CdGaAlS4 in P222 by HSEsol => calculated minimum direct energy gap 3.12 eV, mass density 3.63 g/cm^3, decomposition energy ΔEd (compound minus competing phases) 33 meV per atom
CdCl2-type nickel dioxide by HSE06 => calculated minimum direct energy gap 2.91 eV
CaAlSiH in P3m1 by HSE06 => calculated minimum direct energy gap 1.69 eV
Li₂MnO₂F in C2/m by r²SCAN+U => calculated minimum direct energy gap 2.08 eV
Co(IO3)3 in P63 by HSE06 => calculated minimum direct energy gap 3.96 eV, calculated band-gap energy (incl. SOC) 3.88 eV
stannite copper zinc germanium sulfide in I4̄2m by HSE06 => calculated minimum direct energy gap 1.71 eV, mass density 4.32 g/cm^3, decomposition energy ΔEd (compound minus competing phases) -13 meV per atom; vs experiment: band gap 2.25 eV (stannite, 300 K, direct), density 4.354 g/cm³ (stannite, 300 K, X-ray)
CrSbTe₃ in Pnma by r²SCAN+rVV10 => calculated minimum direct energy gap 0.76 eV
Li₂SrP₄O₁₂ in C2 by HSE06 => calculated minimum direct energy gap 7.20 eV, mass density 2.55 g/cm^3
HgCdAsBr in Pmma by HSE06 => calculated minimum direct energy gap 2.03 eV
PbBi₄Te₇ in P3̄m1 by HSE06 => calculated minimum direct energy gap 0.74 eV; vs experiment: band gap 0.2 eV
2H-silver ferrite in P6₃/mmc by r²SCAN+U => calculated minimum direct energy gap 1.62 eV; vs experiment: AgFeO2 (3-layer polytype, R-3m): optical gap 1.82 eV (powder, diffuse reflectance)
Rb₂HfS₃ in C2/m by GGA-PBE => calculated minimum direct energy gap 2.05 eV